NiTa2H12 [P-1]
functional: r²SCAN+rVV10
crystal density: 7.801 g cm⁻³
average nearest-neighbor distance ⟨d_NN⟩: 1.700 Å
cell parameter a: 3.730 Å
lattice parameter b: 3.947 Å
c-axis lattice parameter: 7.012 Å
mean first-shell distance at the H site: 1.704 Å

alpha-PbF2 [Pnma]
functional: PBEsol
crystal density: 8.581 g cm⁻³
average nearest-neighbor distance ⟨d_NN⟩: 2.424 Å
cell parameter a: 6.408 Å
lattice parameter b: 3.864 Å
c-axis lattice parameter: 7.666 Å
mean first-shell distance at the F site: 2.527 Å
expt.: density 8240 kg/m³ (orthorhombic, 298 K), a = 6.44, b = 3.899, c = 7.651 Å (diffraction, on the paper's own axes)

ZrHfSr2P4 [Cmmm], ordering with P2/m symmetry, 62% of pairs unlike
functional: r²SCAN
crystal density: 5.283 g cm⁻³
average nearest-neighbor distance ⟨d_NN⟩: 2.779 Å

Ge3Pb3C4 [R3m]
functional: r²SCAN
crystal density: 8.172 g cm⁻³
average nearest-neighbor distance ⟨d_NN⟩: 2.227 Å
cell parameter a: 3.175 Å
c-axis lattice parameter: 61.96 Å
mean first-shell distance at the Pb site: 2.361 Å

Zn6Te5Se [C2/m]
functional: r²SCAN
crystal density: 6.739 g cm⁻³
average nearest-neighbor distance ⟨d_NN⟩: 2.743 Å
cell parameter a: 6.935 Å
lattice parameter b: 12.04 Å
c-axis lattice parameter: 6.946 Å
interaxial angle β in the conventional cell: 109.6 degrees

C5As4 [R3c], at a pressure of 2 GPa
functional: r²SCAN+rVV10
crystal density: 4.965 g cm⁻³
average nearest-neighbor distance ⟨d_NN⟩: 1.659 Å
shortest bond length from As to its first coordination sphere: 1.790 Å
maximum distance from As to its first-shell neighbors: 1.866 Å
volumetric change: -39.65 %

Co3Mn [P63/mmc]
functional: PBEsol
remark: doubtful
crystal density: 9.438 g cm⁻³
average nearest-neighbor distance ⟨d_NN⟩: 2.415 Å
cell parameter a: 4.903 Å
c-axis lattice parameter: 3.917 Å
average nearest-neighbor distance at the 12-coordinate Co site: 2.433 Å

PdSe [R-3m]
functional: r²SCAN+rVV10
crystal density: 7.967 g cm⁻³
average nearest-neighbor distance ⟨d_NN⟩: 2.444 Å
cell parameter a: 3.761 Å
c-axis lattice parameter: 18.93 Å
average nearest-neighbor distance at the 6-coordinate Pd site: 2.552 Å
expt.: PdSe (P42/m): density 7.8 g/cm³

Sn3Np [Pm-3m], under biaxial strain of +4.5% in the (001) plane
functional: PBEsol
crystal density: 9.927 g cm⁻³
average nearest-neighbor distance ⟨d_NN⟩: 3.231 Å
shortest bond length from Np to its first coordination sphere: 3.231 Å
maximum distance from Np to its first-shell neighbors: 3.374 Å
ε_⊥ (normal to the (001) plane): -4.567 %

AuSb3O6 [P2/m]
functional: PBEsol
crystal density: 7.389 g cm⁻³
average nearest-neighbor distance ⟨d_NN⟩: 2.090 Å
cell parameter a: 4.003 Å
lattice parameter b: 5.486 Å
c-axis lattice parameter: 6.820 Å
interaxial angle β in the conventional cell: 98.96 degrees

Ti3S2Se2Te2 [P3m1]
functional: r²SCAN+D3(BJ)
crystal density: 5.047 g cm⁻³
average nearest-neighbor distance ⟨d_NN⟩: 2.535 Å
cell parameter a: 3.560 Å
c-axis lattice parameter: 18.61 Å
average nearest-neighbor distance at the 6-coordinate Ti site: 2.579 Å

Li4MgP2 [Cmmm]
functional: r²SCAN+D3(BJ)
crystal density: 1.706 g cm⁻³
average nearest-neighbor distance ⟨d_NN⟩: 2.413 Å
cell parameter a: 3.827 Å
lattice parameter b: 15.09 Å
c-axis lattice parameter: 3.845 Å
average nearest-neighbor distance at the 16-coordinate Mg site: 3.048 Å

Al5Fe [P-62m], alternating spin-up and spin-down (10-10) planes
functional: PBEsol
crystal density: 3.726 g cm⁻³
average nearest-neighbor distance ⟨d_NN⟩: 2.637 Å

CdZnCu2Mg4Ba2 [P4mm]
functional: r²SCAN
crystal density: 4.374 g cm⁻³
average nearest-neighbor distance ⟨d_NN⟩: 2.909 Å
cell parameter a: 4.516 Å
c-axis lattice parameter: 25.19 Å
average nearest-neighbor distance at the 5-coordinate Cu site: 2.790 Å

Rh4VHf3 [I4/mmm]
functional: PBEsol
crystal density: 12.88 g cm⁻³
average nearest-neighbor distance ⟨d_NN⟩: 2.764 Å
cell parameter a: 6.094 Å
c-axis lattice parameter: 6.927 Å
average nearest-neighbor distance at the 12-coordinate Hf site: 2.859 Å

Mn2NbSc [P4/mmm]
functional: PBEsol
crystal density: 7.041 g cm⁻³
average nearest-neighbor distance ⟨d_NN⟩: 2.627 Å
cell parameter a: 3.057 Å
c-axis lattice parameter: 6.251 Å
average nearest-neighbor distance at the 8-coordinate Sc site: 2.757 Å

PbTiO3 [R3c]
functional: PBEsol
crystal density: 8.155 g cm⁻³
average nearest-neighbor distance ⟨d_NN⟩: 1.993 Å
cell parameter a: 5.564 Å
c-axis lattice parameter: 13.81 Å
average nearest-neighbor distance at the 6-coordinate Ti site: 1.987 Å
expt.: PbTiO3 (P4mm): density 7.9 g/cm³ (single crystal)

SnGa4Sb2Te [Cm]
functional: r²SCAN
crystal density: 5.399 g cm⁻³
average nearest-neighbor distance ⟨d_NN⟩: 2.638 Å
cell parameter a: 12.37 Å
lattice parameter b: 8.751 Å
c-axis lattice parameter: 14.48 Å
interaxial angle β in the conventional cell: 115.2 degrees

Cu6SiO8 [F-43m]
functional: HSE06
crystal density: 4.075 g cm⁻³
average nearest-neighbor distance ⟨d_NN⟩: 1.813 Å
cell parameter a: 9.568 Å
average nearest-neighbor distance at the 2-coordinate Cu site: 1.901 Å

TiMgCdSe4 [I-4]
functional: r²SCAN
crystal density: 4.273 g cm⁻³
average nearest-neighbor distance ⟨d_NN⟩: 2.464 Å
cell parameter a: 5.806 Å
c-axis lattice parameter: 11.54 Å
average nearest-neighbor distance at the 4-coordinate Mg site: 2.576 Å

ZrWSTe3 [P3m1]
functional: r²SCAN+rVV10
crystal density: 7.410 g cm⁻³
average nearest-neighbor distance ⟨d_NN⟩: 2.710 Å
cell parameter a: 3.676 Å
c-axis lattice parameter: 13.21 Å
average nearest-neighbor distance at the 3-coordinate W site: 2.449 Å

VKHFBr2 [Pmmm]
functional: PBEsol
crystal density: 3.608 g cm⁻³
average nearest-neighbor distance ⟨d_NN⟩: 2.314 Å
cell parameter a: 3.717 Å
lattice parameter b: 3.863 Å
c-axis lattice parameter: 8.649 Å
mean first-shell distance at the Br site: 2.494 Å

NbHfPbBaO6 [P42/mmc]
functional: r²SCAN
crystal density: 8.512 g cm⁻³
average nearest-neighbor distance ⟨d_NN⟩: 2.211 Å
cell parameter a: 5.810 Å
c-axis lattice parameter: 8.228 Å

Sn2Sr [C2/m]
functional: PBEsol
crystal density: 5.625 g cm⁻³
average nearest-neighbor distance ⟨d_NN⟩: 3.048 Å
cell parameter a: 7.862 Å
lattice parameter b: 4.592 Å
c-axis lattice parameter: 5.315 Å
interaxial angle β in the conventional cell: 90.47 degrees

SnCo7 [Fm-3m]
functional: r²SCAN
crystal density: 9.130 g cm⁻³
average nearest-neighbor distance ⟨d_NN⟩: 2.575 Å
cell parameter a: 7.284 Å
average nearest-neighbor distance at the 12-coordinate Sn site: 2.575 Å

Sr2Zr2N5 [P4/mmm]
functional: r²SCAN
crystal density: 4.803 g cm⁻³
average nearest-neighbor distance ⟨d_NN⟩: 2.253 Å
cell parameter a: 4.095 Å
c-axis lattice parameter: 8.819 Å
mean first-shell distance at the Sr site: 3.155 Å

Ga2InSe4 [Pm]
functional: r²SCAN+D3(BJ)
crystal density: 5.796 g cm⁻³
average nearest-neighbor distance ⟨d_NN⟩: 2.521 Å
cell parameter a: 6.758 Å
lattice parameter b: 3.778 Å
c-axis lattice parameter: 12.93 Å
interaxial angle β in the conventional cell: 98.26 degrees

Ge5SSe3Te [I4mm]
functional: r²SCAN
crystal density: 5.398 g cm⁻³
average nearest-neighbor distance ⟨d_NN⟩: 2.562 Å
cell parameter a: 4.019 Å
c-axis lattice parameter: 28.93 Å
average nearest-neighbor distance at the 6-coordinate Ge site: 2.873 Å

NaBiS2 [P4/mmm]
functional: PBEsol
crystal density: 5.494 g cm⁻³
average nearest-neighbor distance ⟨d_NN⟩: 2.748 Å
cell parameter a: 4.035 Å
c-axis lattice parameter: 5.496 Å
shortest distance between bismuth and a neighbouring atom: 2.748 Å

GaCr2N [R3m], alternating spin-up and spin-down (11-20) planes
functional: PBEsol
crystal density: 7.167 g cm⁻³
average nearest-neighbor distance ⟨d_NN⟩: 2.104 Å
expt.: GaCr2N (hexagonal, P63/mmc): density 6.82 g/cm³ (calculated from lattice parameters)

galena (PbS) [Fm-3m]
functional: r²SCAN
crystal density: 7.455 g cm⁻³
average nearest-neighbor distance ⟨d_NN⟩: 2.987 Å
cell parameter a: 5.974 Å
average nearest-neighbor distance at the 6-coordinate Pb site: 2.987 Å
expt.: density 7500 kg/m³ (cubic, 299 K), a = 5.936 Å (cubic, 299 K)

GaAg2ZnLa4 [R3m], ordering with R3m symmetry, 25% of pairs unlike
functional: r²SCAN
crystal density: 6.907 g cm⁻³
average nearest-neighbor distance ⟨d_NN⟩: 3.242 Å
cell parameter a: 5.353 Å
c-axis lattice parameter: 52.69 Å